Calculated properties

- orthorhombic Al₂SeS in Cmmm, no. 65, 1:1 superlattice: hybrid DFT (HSE06) calculated Eg 1.02 eV
- NiO2, sheet, two layers, parallel, O over Ni: TASK calculated Eg 1.57 eV
- monoclinic AgAuZnGeTe₄ in P2, no. 3, 2:2 superlattice: DFT (PBEsol) formation enthalpy -0.10 eV atom⁻¹
- In2Ga2AsPSb2 in P2, 2 + 2 superlattice: r²SCAN+D3(BJ) (remark: doubtful: it includes the strain energy of another functional's geometry) formation enthalpy -0.26 eV atom⁻¹
- rhombohedral Ti₃Te₂Se in R32, no. 155: PET-MAD-S 1.6 (machine-learned potential) volume per atom 19.9 Å3/atom
- PbZnSeTe, nanosheet, double layer, interlayer rotation 180°, Se at the Te top site: HISS calculated smallest direct gap 1.928 eV
- SmBiO2Br2 in P4mm, 1 + 1 superlattice: rev-vdW-DF2+SOC (remark: doubtful: the average over energy may be far from the value at the Fermi level itself, and can even change the other way) DOS within ~0.4 eV of EF 0.961 states/eV per atom
- trigonal CaSn₂S₃ in P3̄m1, no. 164: DFT (r2SCAN) formation enthalpy -1.07 eV atom⁻¹
- orthorhombic TaMoCoRh in Pmmm, no. 47: DFT-LDA DOS within ~0.4 eV of EF 0.915 states/eV per atom
- CaPtSi in P4/nmm: DFT (r2SCAN) ρ 7.119 g cm⁻³, avg. NN distance rNN 2.689 Å, lattice parameter a 4.282 Å, lattice parameter c 6.697 Å, average distance from Pt to its 4 nearest neighbors 2.490 Å
- trigonal La₂AuZnSiGe in P3m1, no. 156, 2:2 superlattice: DFT (PBEsol) volume per atom 22.6 Å3/atom
- rhombohedral PtZnO₂ in R3̄m, no. 166: DFT (r2SCAN) formation enthalpy -0.94 eV atom⁻¹
- tetragonal Mn₂Fe₄SnSi in P4/nmm, no. 129, 2:2 superlattice: PET-OMat-S (machine-learned potential) formation enthalpy -0.13 eV atom⁻¹
- tetragonal SrNiRuSi₂ in I4̄m2, no. 119: DFT (PBEsol) formation enthalpy -0.64 eV atom⁻¹
- Cu4Ge2Se3S3 in Pmm2, 1 + 1 superlattice: TM calculated Eg 0.00 eV
- monoclinic Ba₂SrMgSe₂S₂ in Pm, no. 6, 3:3 superlattice: BEEF-vdW conduction-band effective mass 0.48 m₀
- monoclinic MnNiN in P2/m, no. 10, 1:1 superlattice: DFT (r2SCAN) net magnetization 0.69 Bohr magnetons per atom
- orthorhombic VNi₃ in Pmmn, no. 59: DFT (r2SCAN) calculated Eg 0.00 eV
- orthorhombic MoRuSi in Pnma, no. 62: DFT (PBEsol) formation enthalpy -0.43 eV atom⁻¹
- tetragonal LaZnSi in I4₁md, no. 109: DFT (r2SCAN) lattice parameter a 4.287 Å, lattice parameter c 14.67 Å, ρ 5.725 g cm⁻³, avg. NN distance rNN 2.710 Å, average distance from Zn to its 3 nearest neighbors 2.460 Å
- rhombohedral NaTmSe₂ in R3̄m, no. 166: DFT (PBEsol) DOS within ~0.4 eV of EF 1.809 states/eV per atom, electron spin polarization in an energy window around EF -84.27 %, highest spin magnetic moment among all atomic sites 1.583 μ_B
- NiAs-type AlAs: PET-OMAD-S (machine-learned potential) volume per atom 18.0 Å3/atom; vs experimental value: AlAs (F-43m): volume 22.67 Å³/atom (diffraction)
- tetragonal AgAu in P4/nmm, no. 129, 2:2 superlattice: SG4 volume per atom 16.9 Å3/atom
- trigonal Cr₃Fe₃N₂ in P312, no. 149, 2:2 superlattice: DFT (r2SCAN) DOS within ~0.4 eV of EF 0.749 states/eV per atom, electron spin polarization in an energy window around EF -10.23 %, highest spin magnetic moment among all atomic sites 2.704 μ_B
- orthorhombic MgFePt₂ in Pmmm, no. 47: MS-PBEl DOS within ~0.4 eV of EF 0.467 states/eV per atom, electron spin polarization in an energy window around EF -45.98 %, highest spin magnetic moment among all atomic sites 3.259 μ_B
- hexagonal Nb₂SiB in P6₃/mmc, no. 194: MACE-MPA-0 (machine-learned potential) modulus of rigidity (Hill average) 72.68 GPa, Young's modulus E in the Hill approximation 185.6 GPa, C11 190.5 GPa, C12 68.88 GPa, C13 138.9 GPa, C33 259.2 GPa
- cubic Ni₃Sb in Pm3̄m, no. 221: vdW-DF3-opt1 DOS within ~0.4 eV of EF 0.772 states/eV per atom
- orthorhombic Ca₂CdZnS₄ in Pmm2, no. 25: SOGGA formation enthalpy -1.18 eV atom⁻¹
- Z-phase NbCrN: rev-vdW-DF2 calculated Eg 0.00 eV
- trigonal Pb₂SeS in P3̄m1, no. 164, 3:3 superlattice: DFT (r2SCAN) (remark: doubtful) direction-averaged hole mass mh (harmonic mean) 0.149 m₀
- orthorhombic ScCoC₂ in Amm2, no. 38: MACE-MPA-0 (machine-learned potential) formation enthalpy -0.38 eV atom⁻¹
- Cu2SiGeAs2S2 in R3m, 2 + 2 superlattice: DFT (PBEsol) DOS within ~0.4 eV of EF 0.092 states/eV per atom